DFT results

According to GGA-PBEsol, RbBeSb in P-6m2 has an average volume per atom of 29 Å3/atom.
At the PET-MAD-S 1.6 (machine-learned potential) level, ordered In0.5Al0.5S in #5 (remark: doubtful: it relaxed to a cell whose proportions differ from the given one's by over 8%) shows an average volume per atom of 25 Å3/atom.
At the GGA-PBEsol level, AgCNS in #160 (uniaxial strain ∥ [1-100]: +0.5%) shows an average volume per atom of 22 Å3/atom. Measurements on unstrained AgCNS (C2/c) find a volume of 18.00 Å³/atom (293 K, diffraction).
At the GGA-PBEsol level, MnSi in #221 shows an average volume per atom of 11 Å3/atom. When MnSi (P213) is measured, the volume is 11.84 Å³/atom (diffraction).
At the mBEEF level, In2Al4P3As3 in P3m1 shows an average volume per atom of 23 Å3/atom.
At the HSE06+D3(BJ) level, Ge2S3Se in Cm shows an average volume per atom of 26 Å3/atom.
At the LDA+SOC level, SrCaSb in I4/mmm (at 8 GPa) shows an average volume per atom of 27 Å3/atom.
According to DFT-LDA, InAl4P3As2 in R3m (at 3 GPa) has an average volume per atom of 21 Å3/atom.